Simulation summary

DD-r²SCANH run on Ga5AlP2As4 (P3m1, #156) finished: theoretical maximum gap around the Fermi energy = 1.647 eV, theoretical gap between the highest occupied and lowest unoccupied levels = 1.647 eV
r²SCAN0 run on Cs2TiF4Cl2 (C2/m, #12), Br replacing Cl, 1 in 8 finished: theoretical maximum gap around the Fermi energy = 5.435 eV, theoretical gap between the highest occupied and lowest unoccupied levels = 5.435 eV
DFT-PBEsol run on Hf2TiSiO8 (I-4m2, #119), Al replacing Si, 1 in 4 finished: theoretical maximum gap around the Fermi energy = 3.746 eV, theoretical gap between the highest occupied and lowest unoccupied levels = 0.000 eV
HSE06+D3(BJ) run on Zn2Cl3Br (Pmm2), Al substituting for Zn (next to 2 Br and 2 Cl), 1 in 8 finished: theoretical maximum gap around the Fermi energy = 3.914 eV, theoretical gap between the highest occupied and lowest unoccupied levels = 0.000 eV
DFT-HSE06 run on YSc4In3N8 (C2/m, #12), neutral missing N atom (next to 2 In and 4 Sc), 32-atom cell finished: theoretical maximum gap around the Fermi energy = 1.277 eV, theoretical gap between the highest occupied and lowest unoccupied levels = 0.000 eV
DFT-PBEsol run on La2TeH4 (R-3m, #166) finished: theoretical maximum gap around the Fermi energy = 1.777 eV, theoretical gap between the highest occupied and lowest unoccupied levels = 1.777 eV
DFT-HSE06 run on Ag2CuVTe4 (P-42m, #111), neutral Cu-on-Ag antisite defect, 32-atom cell finished: theoretical maximum gap around the Fermi energy = 1.229 eV, theoretical gap between the highest occupied and lowest unoccupied levels = 1.229 eV
optB88-vdW run on orthorhombic MgGeN2 (Pna21), Ru substituting for Ge, 1 in 8 (remark: doubtful) finished: theoretical maximum gap around the Fermi energy = 1.559 eV; vs experimental value: MgGeN2 (Pna21): band gap = 4.28 eV (film, optical transmittance)
DFT-HSE06 run on B6P5As (Cm, #8), S replacing P (site 2 of 5), 1 in 10 finished: theoretical maximum gap around the Fermi energy = 1.568 eV, theoretical gap between the highest occupied and lowest unoccupied levels = 0.000 eV
DD-RSH-CAM run on InAsS4 (I-4, #82), Cd replacing In, 1 in 5 (remark: doubtful: the cells may be in different spin or electronic states, so their differences needn't come from the stated change) finished: theoretical maximum gap around the Fermi energy = 3.075 eV, theoretical gap between the highest occupied and lowest unoccupied levels = 0.000 eV, cell spin magnetic moment = 0.250 μ_B, maximum atom-resolved spin moment = 0.033 μ_B
DFT-HSE06 run on InGa3Al2N6 (Pmm2, #25), O replacing N (site 2 of 4), 1 in 12 finished: theoretical maximum gap around the Fermi energy = 1.833 eV, theoretical gap between the highest occupied and lowest unoccupied levels = 0.000 eV
GFN1-xTB (tight binding) run on ordered W0.5Mo0.5Se2 (R3m, #160), As replacing Se (site 4 of 4), 1 in 16 (remark: doubtful: it relaxed to a cell whose proportions differ from the given one's by over 8%) finished: theoretical maximum gap around the Fermi energy = 0.582 eV, theoretical gap between the highest occupied and lowest unoccupied levels = 0.000 eV; vs experimental value: W0.5Mo0.5Se2 (monolayer, P63/mmc): optical gap = 1.57 eV (monolayer, 300 K, photoluminescence)